At the BLYP level, a Tl dopant on a Pb site (site 1 of 2) in Pb3O4 in Pbam (dopant: Tl, 8.33%) shows a computed largest eigenvalue gap in the neighborhood of the Fermi level of 0.966 eV and a computed E_LUMO − E_HOMO of 0.000 eV. Experiment gives undoped Pb3O4 (P42/mbc) a band gap of 2.1 eV (powder, optical).
According to BEEF-vdW, an Al dopant on a Zn site (5-fold site) in Sr2PtZn3Ga4 in C222 (1-in-9 replacement) has a density of electronic states g(E) within roughly 0.4 eV on either side of the Fermi level of 0.431 states/eV per atom.
At the r2SCAN+rVV10 level, the neutral Al vacancy (next to 3 As and 1 Sb) in Ga4Al2As3Sb3 in P3m1 (36-site supercell) (remark: doubtful: the moment doesn't fit the electron count, so bands are partly filled on this k-mesh) shows a cell spin magnetic moment of 0.556 μ_B and a maximum local spin moment of 0.121 μ_B.
According to r2SCAN, Zr4TiZn5(110) surface in P4/mmm (6.9 Å thick film) has a nearest-neighbor distance averaged over all atoms of 2.787 Å, a film thickness t from the outermost nuclear positions of 4.789 Å and a min. internuclear distance of 2.608 Å.
At the r2SCAN+D4 level, AgIBr2 in C2/m shows a heat of formation of -0.47 eV/atom.
At the HSE12 level, ScSeS(100) surface in P-1 (7.4 Å thick film) shows a computed lowest direct bandgap of 1.752 eV.
According to LDA, AgCuAl2Se4(100) surface in I-42m (14.0 Å thick film) has a computed bandgap of 0.45 eV.
According to optB86b-vdW, a Ti dopant on a Ta site in TaIr in I41/amd (1-in-18 replacement) (remark: doubtful: it includes the strain energy of another functional's geometry) has a ΔE_sub of -0.57 eV.
According to r2SCAN+rVV10, a Ba dopant on a Ca site in CaIrFeGe2 in I-4m2 (1-in-5 replacement) (remark: doubtful: it includes the strain energy of another functional's geometry) has a ΔE_sub of 0.91 eV.
According to PBEsol, PdAu4Ag3 in I4/mmm has a lowest optical phonon frequency at Γ (imaginary shown as negative) of 63.37 cm-1.
According to LDA, an Ag dopant on a Cu site (site 1 of 4) in Cu9Sn2Sb in C2/m (1-in-36 replacement) (remark: doubtful: it includes the strain energy of another functional's geometry) has a ΔE_sub of 0.21 eV.
At the MACE-MPA-0 (machine-learned potential) level, TiTaAlN in P-6m2 shows a bulk modulus B_0 of 204 GPa.
At the HISS level, Ge substituting for Si in Hf3SiO8 in P-43m (1 in 4) shows a computed largest eigenvalue gap in the neighborhood of the Fermi level of 6.905 eV and a computed E_LUMO − E_HOMO of 6.905 eV.
According to HISS, Ba5Zn4Ga(101) surface in P4/mmm (11.7 Å thick film) (remark: doubtful: it includes the strain energy of another functional's geometry) has a surface energy per unit area of 0.59 J m-2.
According to r2SCAN, NaBGeO4(100) surface in I-4 (4.8 Å thick film) has a CBM depth below vacuum of 1.06 eV.
According to optB88-vdW, Sc4B7C in P6/mmm (distant pair) has a density of electronic states g(E) within roughly 0.4 eV on either side of the Fermi level of 0.286 states/eV per atom.